Computed values

r²SCAN predicts that AlHfNiZn (F-43m, cubic) has an average volume per atom of 14.7 Å3/atom. r²SCAN predicts that LiO$_{12}$P$_4$Yb (C2/c, monoclinic) has an average volume per atom of 12.1 Å3/atom. When it is measured, the volume is 12.15 Å³/atom (293 K, diffraction). r2SCAN+rVV10 predicts that Ba$_6$NP$_2$ (P2$_1$/c, monoclinic) has an average volume per atom of 35.3 Å3/atom. r²SCAN gives Al$_3$CaNi (I4mm, tetragonal) an average volume per atom of 18.4 Å3/atom. r²SCAN gives FeN$_3$NaU (P2$_1$/m, monoclinic) an average volume per atom of 16.6 Å3/atom. r2SCAN+rVV10 gives CrSnTe$_4$Tl (Pm, monoclinic) an average volume per atom of 33.1 Å3/atom. r²SCAN predicts that Ni$_9$VZr$_2$ (P4/mmm, tetragonal) has an average volume per atom of 12.2 Å3/atom. r2SCAN+rVV10 predicts that AlInSe$_3$TeZn (P1, triclinic) has an average volume per atom of 26.9 Å3/atom. r2SCAN+U+rVV10 gives Tl2CuMnBr5 (Cmc21) an average volume per atom of 28.4 Å3/atom. r²SCAN predicts that B$_2$GaRh$_5$Zn$_2$ (P4/mbm, tetragonal) has an average volume per atom of 12.3 Å3/atom. r²SCAN gives Mg$_2$Sc$_7$ (P-31m, trigonal) an average volume per atom of 24.7 Å3/atom. r²SCAN gives Sc2Ag (Cmcm) an average volume per atom of 21.5 Å3/atom.